Computed values

gallium selenide (GaSe) (#225) by optB88-vdW -> average volume per atom 21.7 Å^3/atom; vs experiment: GaSe (P63/mmc): volume 24.24 Å³/atom (diffraction)
15R-SiC (R3m) by GFN1-xTB (tight binding) -> average volume per atom 11.3 Å^3/atom; vs experiment: SiC (P3m1): volume 10.34 Å³/atom (diffraction)
intermetallic Ti$_{2}$NbMo$_{3}$ (#65), biaxial ε$_{∥}$ = -1.2%, (001) plane by MACE-MPA-0 (machine-learned potential) -> average volume per atom 16.1 Å^3/atom
intermetallic PdLi$_{3}$ (#221) by r²SCAN+rVV10 -> average volume per atom 14.4 Å^3/atom; vs experiment: PdLi3 (Fm-3m): volume 14.80 Å³/atom (diffraction)
rhombohedral HfNbO4 (R-3m, No. 166) by DFT-PBEsol -> average volume per atom 10.3 Å^3/atom
iridium boride (Ir$_{5}$B$_{4}$) (#194), biaxial ε$_{∥}$ = +2%, (0001) plane by PET-OMAD-S (machine-learned potential) -> average volume per atom 11.1 Å^3/atom
ordered ZnS$_{0.5}$Se$_{0.5}$ (#115) by Stillinger-Weber (force field) -> average volume per atom 21.3 Å^3/atom
cesium lithium niobium oxide (CsLiNb$_{2}$O$_{6}$) (#146) by DFT (LDA) (remark: doubtful: this method may have relaxed the cell to another structure than the given one) -> average volume per atom 16.3 Å^3/atom